Calculated properties

WC predicts that stannite SnCu2MgS4 has a heat of formation of -0.63 eV per atom.

PBEsol+DMFT predicts that Ir3FeZr4 (I4/mmm) has a long-time d-shell moment in the paramagnet (maximum over sites) of 1.526 μ_B and a maximum instantaneous local moment of a d shell of 2.111 μ_B.

DFT-HSE06 gives AlCo2Zr (Pm-3m) a calculated band gap Eg of 0.00 eV.

r2SCAN+rVV10 predicts that Ta2Sn2S7Se (P3m1) (+3% shear strain between [11-20] and [1-100]) has a mean NN distance of 2.514 angstrom, a shortest Ta–neighbor distance in the first coordination shell of 2.481 angstrom and a distance from Ta to its farthest first-shell neighbor of 2.619 angstrom.

r2SCAN50 gives Na2SnSeTe (P21/m) a calculated minimum direct energy gap of 3.310 eV and a median photon energy hν for optical transitions of 5.740 eV.

optPBE-vdW predicts that ilmenite-type magnesium metagermanate has a volume of 10.1 Å3/atom. As measured, it has a volume of 9.67 Å³/atom (diffraction).

BEEF-vdW gives zinc sulfide (ZnS) (P4_2/mnm) a calculated minimum direct energy gap of 2.216 eV. As measured, ZnS (sphalerite, F-43m) has a band gap of 3.6 eV (at Γ).

HSE06+D3 gives SNF3 (Pnma) (at 4 GPa) a calculated band gap Eg of 6.42 eV.

DFT-PBEsol gives Pt7Zr2 (C2/m) a volumetric mass density of 17.27 g cm⁻³, a mean NN distance of 2.652 angstrom, an a-axis lattice constant of 5.090 angstrom, a cell length b of 8.967 angstrom, a lattice constant c of 6.775 angstrom and a ∠(a, c) of the conventional cell of 105.7 deg.

SCAN+rVV10 gives In6Rh4Sc3Zr3 (Amm2) (at 8 GPa) a N(E) within ~0.4 eV of EF of 0.510 states/eV per atom.

PET-MAD-S 1.6 (machine-learned potential) gives AgZn5 (I4/mcm) a heat of formation of 0.08 eV per atom.

DFT-PBEsol gives Sm2Cu2In (Cmmm) a N(E) within ~0.2 eV of EF of 3.971 states/eV per atom, a near-EF spin polarization of 86.03 % and a highest spin moment of any atom of 5.456 μ_B.

PET-OMat-S (machine-learned potential) predicts that MgPb4Se3Te2 (R-3m) has an incompressibility of 44 GPa.

DFT-PBEsol gives TaWCo3 (Cc) a volume of 12.6 Å3/atom.

DFT-PBEsol gives K2Ga2IBr5 (P1) a wavenumber of the lowest-lying optical phonon at the Brillouin zone centre (negative if imaginary) of 27.31 cm-1.

GW (G0W0@r2SCAN) gives ordered ZnS0.2Te0.8 (Imm2) a calculated band gap Eg of 2.23 eV.